TaNbTe4 (P-6m2), at 4 GPa | rev-vdW-DF2 | average DOS within approximately ±0.2 eV of the Fermi level: 0.972 states/eV per atom
BaPbTi2O6 (Pmm2), -3% biaxial strain in the (100) plane | r2SCAN meta-GGA (remark: doubtful: it relaxed to a cell whose proportions differ from the given one's by over 8%) | mean atomic volume: 12.4 Å³ per atom
luzonite AlGa3As4 (P-43m) | PBE+D3 | calculated band gap: 0.45 eV; vs expt.: Ga0.75Al0.25As (alloy, F-43m): band gap 1.81 eV (film, 300 K, direct, reflectivity)
wurtzite ZnO (P63mc), +4.5% shear strain between [11-20] and [0001] | DFT-LDA (remark: without LO-TO splitting) | highest phonon wavenumber at q = 0 (without LO–TO splitting): 555 cm^-1; vs expt.: unstrained ZnO (P63mc): highest zone-centre phonon 551.7 cm⁻¹ (single crystal, 10 K, inelastic neutron scattering)
KI, sheet, on the lattice of TlI | r2SCAN meta-GGA | IP: 6.06 eV
cuprite-type Ag$_2$O, (001) in-plane biaxial strain of -1.6% | GGA-PBE | mean atomic volume: 18.6 Å³ per atom; vs expt.: unstrained Ag2O (Pn-3m): volume 17.98 Å³/atom (diffraction)
L12 Pt$_3$Zn (Pm$\bar{3}$m), ε_[001] = +3%, uniaxial | GGA-PBEsol | average DOS within approximately ±0.2 eV of the Fermi level: 0.902 states/eV per atom | energy relative to the unstrained structure: 5.712 meV/atom | uniaxial normal stress (compression negative): 4.592 GPa
Al$_7$As$_4$Sb$_3$ (R3m) | MACE-MPA-0+D3(BJ) (machine-learned potential) | Voigt–Reuss–Hill shear modulus: 28.80 GPa | E$_{VRH}$: 76.38 GPa | elastic stiffness constant C$_{11}$: 116.0 GPa | elastic stiffness constant C$_{12}$: 51.02 GPa | elastic stiffness constant C$_{13}$: 48.58 GPa | elastic stiffness constant C$_{33}$: 130.7 GPa
GaAl2N3 (Immm), +2% biaxial strain in the (001) plane, other dimensions held | GGA-PBE | static dielectric constant κ: 37.3
ordered Hf$_{0.25}$Ti$_{0.75}$Si (Pmm2) | PET-MAD-S 1.6 (machine-learned potential) | mean atomic volume: 15.4 Å³ per atom
GeSiO4 (P-6m2), on the lattice of HfSiO4 | r2SCAN meta-GGA | electron effective mass: 0.37 m_0
PdNi3Ge4 (Pm), -0.8% biaxial strain in the (010) plane | GGA-PBEsol | mean atomic volume: 13.7 Å³ per atom
ordered Ge$_{0.25}$Si$_{0.75}$O$_2$ (P3), uniaxially strained by -4.5% along [1$\bar{1}$00], zero transverse strain | GGA-PBEsol | average distance from each atom to its closest neighbor: 1.630 Å | minimum distance from Ge to its nearest neighbors: 1.727 Å | longest Ge–neighbour distance in the first coordination sphere: 1.745 Å
MnO$_2$ (P4$_2$nm), under 4 GPa pressure | DFT-LDA | highest spin moment of any atom: 2.617 μ_B; vs expt.: MnO2 (rutile, P42/mnm) at ambient pressure: ordered moment 2.34 μB (for Mn, neutron scattering)
BaCaHf$_2$O$_6$ (P4/mmm) | HSE06@PBE | calculated band gap: 5.40 eV
KMnF$_5$ (Cmce) | PBE+U | highest spin moment of any atom: 2.950 μ_B
ZnTiBr$_6$ (R$\bar{3}$) | GGA-PBEsol | ρ: 4.863 g cm⁻³ | average distance from each atom to its closest neighbor: 2.512 Å | a-axis length: 6.370 Å | length of lattice vector c: 17.27 Å | mean Br-site bond distance (CN = 2): 2.549 Å
ordered In$_{0.25}$Ga$_{0.75}$N (P3m1), (0001) in-plane biaxial strain of +1% | GGA-PBEsol | mean atomic volume: 12.5 Å³ per atom
Co$_3$Cu$_3$Al$_2$ (R$\bar{3}$m) | GGA-PBEsol | ρ: 7.661 g cm⁻³ | average distance from each atom to its closest neighbor: 2.405 Å | a-axis length: 4.035 Å | length of lattice vector c: 19.43 Å | mean Co-site bond distance (CN = 14): 2.621 Å
FeTaTe$_4$ (P2/m) | GGA-PBE | average DOS within approximately ±0.2 eV of the Fermi level: 0.507 states/eV per atom | DOS spin polarization near E$_F$: -35.89 % | highest spin moment of any atom: 0.870 μ_B
NaI (Cmmm) | PBE+D3(BJ) | relative energy (rocksalt phase = 0): 134.8 meV/atom
Cd$_5$Hg$_3$S$_7$Se (R3m) | Stillinger-Weber (force field) | mean atomic volume: 25.3 Å³ per atom
LiMnPO4 (I-4) | GGA-PBE | net spin moment: 0.71 μ_B/atom
PbTiBr$_6$, freestanding sheet, +1.6% uniaxial strain along the shortest lattice vector | HSE06 hybrid DFT | IP: 7.18 eV